First-principles data

Q: What does PBEsol give for BaZnGe (P63/mmc) (+2.4% biaxial strain in the (0001) plane)?
A: The V/N is 27.4 Å³/atom.
Measurements on unstrained BaZnGe (P63/mmc) find a volume of 27.68 Å³/atom (diffraction).